{"formula": "orthorhombic VMo₂TaS₈", "sg": "Pmm2, #25", "case": "In(Mo) (site 2 of 2), 1 in 4", "xc": "DFT-LDA", "density of states within about 0.4 eV of the Fermi energy [states/eV per atom]": 0.546}
{"formula": "LaIrIn2", "sg": "Cmcm", "case": "(010) surface, 10.2 Å film", "xc": "r2SCAN+SOC", "density of states within about 0.2 eV of the Fermi energy [states/eV per atom]": 0.589}
{"formula": "tetragonal VMnIr₂", "sg": "P4/mmm, #123", "case": "Rh(Ir), 1 in 16", "xc": "r2SCAN meta-GGA", "remark": "doubtful", "lattice parameter a [Å]": 3.868, "lattice parameter c [Å]": 3.631, "mean distance between the dopant and its 12 nearest neighbours [Å]": 2.682, "change in average atomic volume [%]": 0.011}
{"formula": "monoclinic Hg₃Zn₃Se₄Te₂", "sg": "Cm, #8", "xc": "PET-OMat-S (machine-learned potential)", "cell volume per atom [Å^3/atom]": 29}
{"formula": "orthorhombic Rb₄Al₅In", "sg": "Imm2, #44", "xc": "HSE06 hybrid DFT", "lattice parameter a [Å]": 6.408, "length of lattice vector b [Å]": 15.98, "lattice parameter c [Å]": 6.535, "ρ [g/cm^3]": 2.937, "average nearest-neighbour interatomic distance [Å]": 3.056, "mean nearest-neighbour (NN) distance of aluminum for a coordination number of 4 [Å]": 2.741}
{"formula": "monoclinic Ti₅Nb₃C₄", "sg": "Cm, #8", "case": "v(C)× (site 3 of 3), 24-atom cell", "xc": "HSEsol", "density of states within about 0.4 eV of the Fermi energy [states/eV per atom]": 0.468}
{"formula": "monoclinic HfSn₃S₄Se₄", "sg": "Cm, #8", "case": "2D form, 1 layer", "xc": "HSE06+D3", "E_vac − E_VBM [eV]": 6.8}
{"formula": "rhombohedral cobalt orthotellurate", "sg": "R3, #146", "xc": "HSE06 hybrid DFT", "remark": "not the ground state", "maximum local spin moment [Bohr magnetons]": 2.675, "expt.": "ordered moment = 2.87 μB (for Co, 1.5 K, neutron powder diffraction)"}
{"formula": "triclinic SrBiAsO₅", "sg": "P1̄, #2", "case": "Cl(O) (site 5 of 5), 1 in 30", "xc": "r2SCAN meta-GGA", "lattice parameter a [Å]": 5.934, "length of lattice vector b [Å]": 7.151, "lattice parameter c [Å]": 7.267, "d_avg (doped site to nearest atom) [Å]": 2.663, "change in average atomic volume [%]": 4.911}
{"formula": "ScPtZn", "sg": "Cmcm", "case": "neutral Pt interstitial, 36-atom cell, from the pure elements", "xc": "GGA-PBEsol", "formation energy [eV]": 0.7}
{"formula": "orthorhombic iron monoaluminide", "sg": "Imma, #74", "case": "Fe(Al)×, 36-atom cell, Fe-rich", "xc": "SOGGA11", "remark": "doubtful: it includes the strain energy of another functional's geometry", "formation energy [eV]": -0.2}
{"formula": "hexagonal iridium(0001) surface", "sg": "P6₃/mmc, #194", "case": "11.1 Å film", "xc": "optPBE-vdW", "calculated energy band gap [eV]": 0.0, "expt.": "bulk Ir (fcc, Fm-3m): band gap = 0 eV (a metal, no gap)"}